DFT results

With r²SCAN, we obtain for orthorhombic LiGdMg₄Cu₂ (space group Immm) a ΔE_f of -0.07 eV/atom.
With r²SCAN+rVV10, we obtain for CsHg2I5 (space group R32) a ΔE_f of -0.69 eV/atom.
In the lab, CuTe (Pmmn) shows a formation enthalpy of -23.19 kJ/mol (powder, 298 K, high-speed emf). With r²SCAN, we obtain for vulcanite copper monotelluride a ΔE_f of -0.08 eV/atom.
With r²SCAN+rVV10, we obtain for MgPtBr6 (space group Pnn2) a ΔE_f of -0.84 eV/atom.
With r²SCAN, we obtain for monoclinic MnAsO₄·H₂O (space group C2/c) a ΔE_f of -1.47 eV/atom.
Calculations on hexagonal LiGeCl₃ (space group P6₃) with rev-vdW-DF2 yield a ΔE_f of -1.35 eV/atom.
With r²SCANh, we obtain for rhombohedral LuCd₂NbO₆ (space group R3) a ΔE_f of -2.50 eV/atom.
Calculations on orthorhombic HfNb₃BeB₃ (space group Pmm2) with r²SCAN yield a ΔE_f of -0.67 eV/atom.
Calculations on rhombohedral Li₂EuBe₂Si₂ (space group R3̄m) with r²SCAN+rVV10 yield a ΔE_f of -0.33 eV/atom.
Calculations on orthorhombic OsBe₃ (space group Pmmn) (treated as non-magnetic) with PBE yield a ΔE_f of -0.30 eV/atom.
Calculations on 2H-copper scandium oxide (space group P6₃/mmc) with r²SCAN yield a ΔE_f of -2.59 eV/atom.
With r²SCAN, we obtain for Ru2OsCu (space group P-6m2) a ΔE_f of 0.04 eV/atom.
With r²SCAN+U, we obtain for monoclinic lithium iron silicate (space group P2/c) a ΔE_f of -2.36 eV/atom.
With r²SCAN, we obtain for tetragonal CaEuF₄ (space group I4₁/amd) a ΔE_f of -4.15 eV/atom.
With r²SCAN+rVV10, we obtain for orthorhombic K₄CuAlTe₄ (space group I222) a ΔE_f of -0.97 eV/atom.
With r²SCAN, we obtain for monoclinic CrH(NH₂)₂ (space group C2/c) a ΔE_f of -0.37 eV/atom.